Computed values

CdZnO2 (P3m1), +2% biaxial strain in the (0001) plane, other dimensions held
functional: r²SCAN
calculated lowest direct bandgap: 0.416 eV

AlInAsSb (Pmm2)
functional: GGA-PBE
bulk modulus: 49 GPa

GeSi2O6 (C222), +1% uniaxial strain along [001]
functional: GGA-PBEsol
unit-cell parameter a: 5.124 Å
b: 9.004 Å
c-axis length: 5.725 Å
theoretical density: 2.826 g/cm³
mean nearest-neighbor separation: 1.631 Å
minimum first-shell coordination distance d_min of O: 1.616 Å

Zn5Pt5Li2 (Cmm2), -1.5% biaxial strain in the (001) plane, other dimensions held
functional: GGA-PBEsol
density of states N(E) averaged over approximately EF ± 0.4 eV: 0.342 states/eV per atom
ΔE vs. the undeformed cell: 6.524 meV/atom
mean in-plane normal stress in the tension-positive convention: -4.300 GPa

SnTi2MnO6 (R3), -1% biaxial strain in the (0001) plane
functional: GGA-PBEsol
unit-cell parameter a: 5.300 Å
c-axis length: 13.83 Å
theoretical density: 5.411 g/cm³
mean nearest-neighbor separation: 1.954 Å
minimum first-shell coordination distance d_min of Ti: 1.855 Å
longest Ti bond length in the first coordination shell: 2.081 Å

Nb2Ni2Mn2O9 (P-3c1)
functional: PBE+U
maximum site-projected spin moment: 4.560 μ_B

Au3Bi3In2Sn (P3m1), +1% biaxial strain in the (0001) plane
functional: GGA-PBE
out-of-plane strain ε⊥ for the (0001) orientation: -1.254 %

zinc-blende AlP (F-43m), +1.6% uniaxial strain along [110], other dimensions held
functional: r²SCAN
ΔE vs. the undeformed cell: 2.713 meV/atom
uniaxial stress (+ tensile, − compressive): 2.614 GPa

Zn2CdS3 (P3m1)
functional: GGA-PBEsol
mean atomic volume: 21.0 Å^3/atom

Cd4SSe3 (Pmmm)
functional: PET-OMAD-S (machine-learned potential)
mean atomic volume: 21.7 Å^3/atom

gamma-HMnO2 (P21/c), at 4 GPa
functional: r²SCAN
maximum site-projected spin moment: 3.661 μ_B

GeSn3O8 (Cmmm)
functional: HSE06@PBE
calculated band gap Eg: 2.30 eV

MoTe4Br (P-1), at 1 GPa
functional: LDA
remark: doubtful
electron band mass: 0.38 mₑ

MoGeSi (I4mm)
functional: GGA-PBEsol
unit-cell parameter a: 3.246 Å
c-axis length: 8.008 Å
theoretical density: 7.742 g/cm³
mean nearest-neighbor separation: 2.617 Å
minimum first-shell coordination distance d_min of Ge: 2.614 Å
longest Ge bond length in the first coordination shell: 2.683 Å

SrNiSnH (P4/nmm), -2.4% biaxial strain in the (100) plane
functional: LDA
density of states N(E) averaged over approximately EF ± 0.2 eV: 0.354 states/eV per atom
ΔE vs. the undeformed cell: 7.355 meV/atom
mean in-plane normal stress in the tension-positive convention: -2.644 GPa

Fe4Pd (I4/mmm)
functional: EAM (force field)
remark: without LO-TO splitting
ω_max(Γ): 268 cm-1

chalcopyrite CdSiAs2 (I-42d)
functional: WC
calculated band gap Eg: 0.53 eV
observed: band gap = 1.6 eV

Cd2SSe (P3m1)
functional: GGA-PBEsol
mean atomic volume: 26.3 Å^3/atom

CuBa2Sc2O6 (I4/mmm)
functional: vdW-DF-C09
density of states N(E) averaged over approximately EF ± 0.4 eV: 0.112 states/eV per atom

SnPtS2Te2 (P2/m), +1.5% biaxial strain in the (001) plane
functional: GGA-PBEsol
mean atomic volume: 24.6 Å^3/atom

GdAu2Sn4 (Pnma)
functional: PBE+U
E_f: -0.31 eV per atom

infinite-layer CuSrO2
functional: GGA-PBE
density of states N(E) averaged over approximately EF ± 0.2 eV: 0.188 states/eV per atom
⟨vF⟩: 6.531 10⁵ m/s
Hill-averaged shear modulus GH: 66.18 GPa
Hill-averaged Young's modulus: 165.4 GPa
elastic stiffness c11: 237.7 GPa
elastic stiffness c12: 113.8 GPa

Bi2Sb4Se2Te7 (C2/m)
functional: PBE+D3(BJ)
minimum first-shell coordination distance d_min of Sb: 2.968 Å
longest Sb bond length in the first coordination shell: 3.100 Å

VTi2ZrSi4 (Pmm2)
functional: LDA
density of states N(E) averaged over approximately EF ± 0.2 eV: 0.561 states/eV per atom